Simulation summary

Calculations on alpha-molybdic anhydride with rev-vdW-DF2 yield a volume of 12.9 Å³/atom. Experiment gives MoO3 (Pnma) a volume of 12.69 Å³/atom (diffraction).

With B3LYP, we obtain for Pb2V2O11Se2 (P-1) a volume of 15.2 Å³/atom. Experimentally, it has a volume of 14.04 Å³/atom (293 K, diffraction).

With r2SCAN+D4, we obtain for titanite-type CaSi2O5 (C2/c) a volume of 10.0 Å³/atom. Measurements on it find a volume of 10.00 Å³/atom (diffraction).

With HSE06+D3, we obtain for α-cobaltous iodide (remark: D3 may have made this false) a volume of 29.6 Å³/atom.

Calculations on RbCuZrS3 (Cmcm) with BEEF-vdW yield a volume of 23.5 Å³/atom.

Calculations on CdI2-type germanium(II) iodide with SCAN yield a volume of 37.0 Å³/atom. In the lab, GeI2 (P-6m2) shows a volume of 32.94 Å³/atom (diffraction).

Calculations on L12 ZrRh3 (Pm-3m) with BLYP yield a volume of 16.2 Å³/atom. Experimentally, ZrRh3 (Pm-3m) has a volume of 15.14 Å³/atom (diffraction).

Calculations on inverse spinel cobalt ferrite (Imma) with PBE0 yield a volume of 10.5 Å³/atom.

With PET-OMATPES (a learned potential that was trained on r2SCAN), at its own relaxed structure and not DFT's, we obtain for Ga3Nb5 (I4/mcm) a volume of 17.0 Å³/atom. As measured, it has a volume of 16.78 Å³/atom (diffraction).

Calculations on Tl2S (R3) with r2SCAN+rVV10 yield a volume of 28.9 Å³/atom. In the lab, Tl2S (R3) shows a volume of 28.71 Å³/atom (diffraction).

With rev-vdW-DF2, we obtain for rock-salt LaS (Fm-3m) a volume of 25.0 Å³/atom. When LaS (Fm-3m) is measured, the volume is 24.24 Å³/atom (diffraction).

Calculations on double perovskite NbAlCa2O6 with r2SCAN0 yield a volume of 10.9 Å³/atom.

With RPBE, we obtain for rock-salt silver monobromide a volume of 26.9 Å³/atom. Experiment gives AgBr (Fm-3m) a volume of 24.07 Å³/atom (diffraction).

Calculations on Mg3Sb2 (P-3m1) with vdW-DF-cx yield a volume of 26.1 Å³/atom. In the lab, it shows a volume of 26.18 Å³/atom (diffraction).

Calculations on Na2ZnGe2S6 (Cc) with rVV10 yield a volume of 23.4 Å³/atom. In experiments on it, the volume is 22.68 Å³/atom (293 K, diffraction).

Calculations on perovskite BaZrS3 (Pnma) with BEEF-vdW yield a volume of 25.5 Å³/atom.

With r2SCAN+U, we obtain for wolframite nickel tungsten oxide a volume of 10.7 Å³/atom. Measurements on NiWO4 (P2/c) find a volume of 10.65 Å³/atom (diffraction).

Calculations on InKS2 (C2/c) with MS2 yield a volume of 28.3 Å³/atom. In experiments on it, the volume is 27.91 Å³/atom (diffraction).

Calculations on Rh2O3 (dirhodium trioxide) (R-3c) with B3LYP yield a volume of 10.8 Å³/atom.

With DFT (r2SCAN), we obtain for cubic barium metastannate a volume of 14.2 Å³/atom. Experiment gives it a volume of 13.87 Å³/atom (diffraction).

With PBE+D3, we obtain for rhombohedral potassium iodate (R3m) a volume of 17.7 Å³/atom. When KIO3 (P1) is measured, the volume is 17.76 Å³/atom (diffraction).

With r2SCANh, we obtain for γ-trisilicon tetranitride a volume of 8.2 Å³/atom. When Si3N4 (P63/m) is measured, the volume is 10.39 Å³/atom (150 K, diffraction).

With SCAN, we obtain for L12 ScAl3 (Pm-3m) a volume of 17.0 Å³/atom.

With AM05, we obtain for NdIr2 (Fd-3m) a volume of 18.1 Å³/atom. Measurements on NdIr2 (Fd-3m) find a volume of 18.33 Å³/atom (diffraction).

With revTPSS, we obtain for Heusler AlVMn2 a volume of 12.0 Å³/atom.

With B3LYP, we obtain for orthorhombic lithium gallium disulfide a volume of 20.9 Å³/atom. When it is measured, the volume is 20.01 Å³/atom (diffraction).

Calculations on VRu2Si (Fm-3m) with DFT-PBEsol yield a volume of 12.7 Å³/atom.

With hybrid DFT (HSE06), we obtain for marcasite-type osmium diphosphide a volume of 14.5 Å³/atom. Measurements on it find a volume of 14.45 Å³/atom (120 K, diffraction).

Calculations on perovskite potassium trifluoromagnesate with hybrid DFT (HSE06) yield a volume of 12.8 Å³/atom. Measurements on KMgF3 (Pm-3m) find a volume of 12.70 Å³/atom (diffraction).

With r2SCAN0, we obtain for spherocobaltite (cobaltous carbonate) a volume of 9.2 Å³/atom. Experimentally, it has a volume of 9.39 Å³/atom (diffraction).

Calculations on beta-sodium disulphide (P63/mmc) with r2SCAN+D3 yield a volume of 21.3 Å³/atom. Experimentally, Na2S2 (R-3m) has a volume of 26.23 Å³/atom (diffraction).

With RPBE, we obtain for Co3YB2 (P6/mmm) a volume of 11.1 Å³/atom. Experimentally, Co3YB2 (P6/mmm) has a volume of 11.18 Å³/atom (diffraction).